Simulation summary

crystal & symmetry & case & method & remark & result & measured \\
\hline
SnTe & P63/mmc & - & LDA & doubtful: it includes the strain energy of another functional's geometry & structural energy difference relative to the I4/mmm form -22.99 meV per atom & - \\
Y-Ni compound YNi & #194 & - & PET-OMat-S (machine-learned potential) & - & heat of formation -0.36 eV atom⁻¹ & - \\
FeMg$_2$N$_4$P & #42 & - & MACE-MPA-0 (machine-learned potential) & - & G$_{Hill}$ 69.91 GPa; Young's modulus (Voigt–Reuss–Hill average) 182.8 GPa; Γ-point frequency of the computational cell's topmost phonon branch 732.4 cm⁻¹; VRH Poisson's ratio 0.308; polycrystalline longitudinal sound velocity 8.481 km/s; shear sound speed (polycrystalline) 4.469 km/s & - \\
AuBi3O6 & P2/m & - & PBEsol+U & - & V/N 15.2 Å3/atom & - \\
infinite-layer NiO$_2$Sr & - & - & PBEsol+DMFT & - & largest persistent d-electron local moment in the paramagnet 1.772 μ_B; instantaneous d-shell moment (maximum over sites) 1.841 μ_B & - \\
ordered SnS$_{0.4}$Se$_{1.6}$ & #12 & - & rev-vdW-DF2 & - & V/N 25.7 Å3/atom & - \\
Pb6CdSnSe8 & P2/m & - & HSE & - & V/N 28.3 Å3/atom & - \\
GeN$_2$Na$_2$ & #12 & - & LDA & - & V/N 15.4 Å3/atom & - \\
Cd2ZnS2Se & P3m1 & at 3 GPa & GGA-PBEsol & - & volume strain ε$_V$ -4.333 % & - \\
SSeV & #166 & - & r2SCAN+D3(BJ) & - & magnetic moment per atom 0.32 μB/atom & - \\
SnMoSe$_4$ (tin molybdenum selenide) & #8 & at p = 2 GPa & r2SCAN+rVV10 & - & DOS within ~0.2 eV of E$_F$ 0.387 states/eV per atom & - \\
γ-MnO$_2$ & #12 & - & r²SCAN & not the ground state & Debye temperature from elastic constants 619.0 K & - \\
C$_4$H$_{12}$I$_4$N$_2$ & #2 & - & HISS & - & computed smallest direct gap 3.256 eV; directional harmonic mean hole mass ⟨1/m$_h$*⟩⁻¹ 1.344 m_0 & - \\
Sn3HfS3Se5 & P3m1 & - & r2SCAN+rVV10 & - & directional harmonic mean hole mass ⟨1/m$_h$*⟩⁻¹ 0.626 m_0 & - \\
PrScSb (praseodymium scandium antimonide) & #139 & - & GGA-PBEsol & doubtful & V/N 26.6 Å3/atom & - \\
Ni-Cu compound Ni$_3$Cu$_7$ & #12 & (010) in-plane biaxial strain of +2% & BEEF-vdW & - & DOS within ~0.2 eV of E$_F$ 0.584 states/eV per atom & - \\
AuRhS$_2$ (gold rhodium sulfide) & #13 & - & PET-OMat-S (machine-learned potential) & - & lowest ω$_{opt}$(Γ) (< 0 if imaginary) 55.61 cm⁻¹ & - \\
Fe$_6$InGe (iron indium germanide) & #123 & - & r²SCAN & - & density ρ 8.320 g/cm3; average nearest-neighbor distance ⟨d$_{NN}$⟩ 2.589 Å; a-axis lattice constant 3.768 Å; unit cell dimension c 7.343 Å; mean distance d$_{avg}$ of the 12 nearest atoms from the In site 2.688 Å & - \\
LuAlB2O6 & R-3 & +2.4% biaxial strain in the (0001) plane & MACE-MPA-0 (machine-learned potential) & - & E$_{strained}$ − E$_{unstrained}$ 14.53 meV per atom; mean in-plane normal stress in the tension-positive convention 9.838 GPa & - \\
BiSb$_3$Y$_4$ & #13 & - & rMS-RPBEl & - & DOS within ~0.4 eV of E$_F$ 0.137 states/eV per atom & - \\
Fe8Co4PbGe3 & P-43m & - & SevenNet-l3i5 (machine-learned potential) & - & lowest ω$_{opt}$(Γ) (< 0 if imaginary) 67.12 cm⁻¹ & - \\
MgZn3Se2Te2 & P3m1 & - & GGA-PBEsol & - & directional harmonic mean hole mass ⟨1/m$_h$*⟩⁻¹ 0.298 m_0 & - \\
RbLaSe2 & R-3m & - & HSE & - & density ρ 4.639 g/cm3; average nearest-neighbor distance ⟨d$_{NN}$⟩ 3.150 Å; a-axis lattice constant 4.455 Å; unit cell dimension c 23.88 Å; mean distance d$_{avg}$ of the 3 nearest atoms from the Se site 3.033 Å & a = 4.431, c = 23.71 Å (153 K, diffraction) \\
Cd3Hg3Se5Te & P3m1 & - & SG4 & - & K$_0$ 49 GPa & - \\
Ta-Pt compound TaPt$_3$ & #139 & - & GGA-PBEsol & - & V/N 15.4 Å3/atom & TaPt3 (Pmmn): volume = 15.39 Å³/atom (diffraction) \\
Ta$_3$B$_4$ (tantalum boride) & #71 & (001) in-plane biaxial strain of +2.4% & SCAN & - & DOS within ~0.2 eV of E$_F$ 0.273 states/eV per atom & - \\
AgBiSb$_2$Te$_4$ & #47 & - & MACE-MPA-0 (machine-learned potential) & - & ΔE vs. I4/mmm order -7.765 meV per atom & - \\
Zr$_6$AlGa$_2$N$_3$ (zirconium aluminum gallium nitride) & #12 & - & PET-MAD-S 1.6 (machine-learned potential) & - & heat of formation -1.24 eV atom⁻¹ & - \\
FeHO$_3$Sr$_2$ & #71 & - & GGA-PBEsol & doubtful; without LO-TO splitting & highest optical phonon frequency at Γ 1128 cm⁻¹ & - \\
HgMg$_3$Se$_3$Te & #46 & - & SCAN & doubtful: it includes the strain energy of another functional's geometry & ΔE vs. R3m order 3.469 meV per atom & - \\
Ta-Al compound Ta$_2$Al$_3$ & #12 & - & r²SCAN & - & V/N 16.4 Å3/atom & - \\
VSn$_2$PtSe$_8$ (vanadium tin platinum selenide) & #156 & +1.6% strain applied along the [0001] axis & HSEsol & - & magnetic moment per atom 0.09 μB/atom & - \\